[r2SCAN+rVV10] AlICl₂ (110) in C2/m: surface energy = 0.08 J/m2
[r2SCAN+U] orthorhombic Cr2Mo3O12 in Pbcn (remark: without LO-TO splitting): highest zone-center phonon frequency = 1008 cm-1
[r2SCAN with the coupling to phonons] Sc4ZrN5 in I4/mmm: Sommerfeld coefficient γ in r2SCAN, with any correction for spin-orbit coupling = 4.04 mJ/(mol K²)
[hybrid DFT (HSE06)] Ba2BiInS5 in Cmc21: calculated least direct gap = 2.76 eV
[HSEsol] schafarzikite-type ZnSb₂O₄: electronic permittivity = 4.37, lowest optical vibration at Γ = 49 cm⁻¹, highest vibration at Γ, with the longitudinal shift = 770 cm⁻¹
[r2SCAN+rVV10] K₆PbSe₄ in P6₃mc: shear modulus = 5 GPa, Young's modulus = 12 GPa
[DFT (r2SCAN)] Al₈SbAs₇ in F-43m: calculated band gap = 1.38 eV
[HSE06+D3] BiAsS₃ in P2₁/c: net magnetic moment = 0.00 μB/atom
[r2SCAN+U] CaMnSnO4 in Pmc21: bulk modulus = 146 GPa
[phonons alone in r2SCAN, at 300 K] Li2CuGa in F-43m: mean free path of electrons at 300 K in r2SCAN = 12.0 nm
[hybrid DFT (HSE06)] Ca₂Si₃O₈ in C2/m: calculated least direct gap = 6.70 eV
[G0W0 with spin-orbit coupling] Rb₂BaPt₂(CN)₈ in P4/mmm: calculated band gap = 3.70 eV
[linear response in r2SCAN] Mg₂ZrIn₃ in Cmmm: electron-phonon coupling λ = 0.238
[DFT (r2SCAN)] LiBe₂GaSe₄ in I-42m: electronic permittivity by r2SCAN = 5.67
[DFT (r2SCAN)] Na2Pd6B in Fm-3m: formation energy = -0.26 eV/atom
[DFT (r2SCAN)] ScSe₂ in C2/m: calculated least direct gap = 1.07 eV
[DFT (r2SCAN)] V4GaGeC2 in P-6m2: shear modulus = 123 GPa, Young's modulus = 305 GPa
[DFT (r2SCAN)] Ca₂InTaO₆ in R3: shear modulus = 72 GPa, Young's modulus = 188 GPa
[r2SCAN+rVV10, averaged at 300 K] stannite Ag₂ZnSnS₄: mean hole mass = 0.86 mₑ
[DFT (r2SCAN)] Ni₁₄GaSn in P4/mmm (remark: the magnetic order is undecided): largest atomic moment = 0.95 μB, magnetisation = 0.53 T, size of the spin polarisation at Fermi level = 73 %, lead of parallel spins over the best other order = 2 meV per magnetic atom
[DFT (r2SCAN)] half-Heusler ZrPtSn: lattice thermal conductivity in r2SCAN at 300 K in the best direction = 16.51 W/(m K)
[HSE06, without spin-orbit coupling] Sm₂Si₂O₇ in P2₁/c, wavelength: 193, thickness: 2000, diameter: 50, bias: 3, gap: HSE06, bands: semilocal, electron mobility: 19 (remark: with an input set by hand; 4f levels left out): calculated band gap in the photodiode = 6.50 eV
[r2SCAN+rVV10] Ca3Ge2As4 in P21/c: volume = 24.3 Å³/atom; vs experiment: volume = 24.41 Å³/atom (diffraction)
[DFT (r2SCAN)] Fe₅Ga₂Si (114) in I4/mmm: work function = 4.65 eV